Simulation summary

| formula | case | functional | emission energy E_em of Mn²⁺ [eV] |
|---|---|---|---|
| orthorhombic calcium metagermanate perovskite | ion: Mn2+, site: Ca | a hybrid's calculation of manganese's light (HSE06 ΔSCF on r2SCAN+U's structure, scaled to measurement) | 2.15 |